PtSi₁₅O₃₂ [C2/m] by r2SCAN0 -> volume 7.9 Å³ per atom
2H-LaBr2 [P63/mmc], (0001) surface by r2SCAN+D4 -> specific surface energy 0.08 J/m2
Ba₂TaP₃ [Pnma] by r2SCAN -> volume 29.9 Å³ per atom
Y3AgSiSe7 [P63] by r2SCAN+rVV10 -> volume 23.2 Å³ per atom
Ag₂Hg₂SiSe₂S₃ [C2] by r2SCAN -> total magnetic moment per atom 0.00 μ_B/atom
Ni₃Ga₂GeO₈ [P2₁3], elements: metals by r2SCAN+U -> formation energy of the most stable exchange antisite pair -0.16 eV
Cs2Rb2Hf5O12 [P-3] by r2SCAN+rVV10 -> volume 16.1 Å³ per atom
Cs₂MgS₃ [P-1] by PBEsol -> B0 14 GPa
SrCaCuH₅ [Ama2] by HSE06 -> computed energy gap 2.86 eV
Hf₂GeSi₃ [Pmmn], pH: 7 by a Pourbaix diagram (r2SCAN, with tabulated energies of ions and oxides) -> energy above the Pourbaix hull at pH = 7 and E = 0 V 3.75 eV atom⁻¹, dissolved plus gaseous atom fraction on an O- and H-free basis (pH = 7, E = 0 V) 33 %, volume of O-bearing solid corrosion products normalized to the volume of material consumed (pH 7, 0 V) 1.3
Cu₂GeTeSe₂(011) slab [Imm2] by r2SCAN -> specific surface energy 0.37 J/m2
BaSr4O5 [R-3m] by HSE06 -> computed smallest direct band-gap energy Eg,dir 4.50 eV
Cu₂ZnSnSe₂S₂ [Fmm2] by r2SCAN -> volume 21.4 Å³ per atom
L12 ZrRh₃(100) slab [Pm-3m] by r2SCAN -> specific surface energy 2.50 J/m2
Lu₄Si₉O₃N₁₄ [Cm] by r2SCAN -> volume 12.3 Å³ per atom
CuIrTe₂ [R-3m] by r2SCAN+rVV10 -> volume 21.1 Å³ per atom
Li₂MgSiTe₃Se [Pc] by r2SCAN -> volume 29.0 Å³ per atom
MgBe₇Si₈N₁₆ [P1] by HSE06 -> E_form -1.28 eV atom⁻¹
Mg2PdAg [Fm-3m] by r2SCAN -> volumetric mass density 6.50 g cm⁻³, decomposition energy (negative if stable) 7 meV per atom, cohesive energy per atom 3.06 eV atom⁻¹, DOS(EF) 0.32 per eV per atom
Cu₂In₂TeS₃(110) slab [C2] by r2SCAN -> specific surface energy 0.42 J/m2
Ti₂O₃(103) slab [Immm], on: cation, u: Ti 2.5 by r2SCAN+U with 2.5 eV on Ti -> energy change upon CO adsorption on a metal or metalloid ion -0.75 eV
BiAlTe₃ [P2₁/m] by r2SCAN+rVV10 -> B0 18 GPa
InAl₃N₄ [Pmn2₁] by r2SCAN -> volumetric mass density 4.54 g cm⁻³, decomposition energy (negative if stable) 23 meV per atom, cohesive energy per atom 5.27 eV atom⁻¹
HfTi₂Nb₂C₄As [P6₃/mmc], rich: C by PBEsol -> surface energy γ of the lowest-energy face in its most stable termination at the carbon-rich limit 1.14 J/m2, work function of the most stable termination of the lowest-energy surface in the C-rich limit 5.39 eV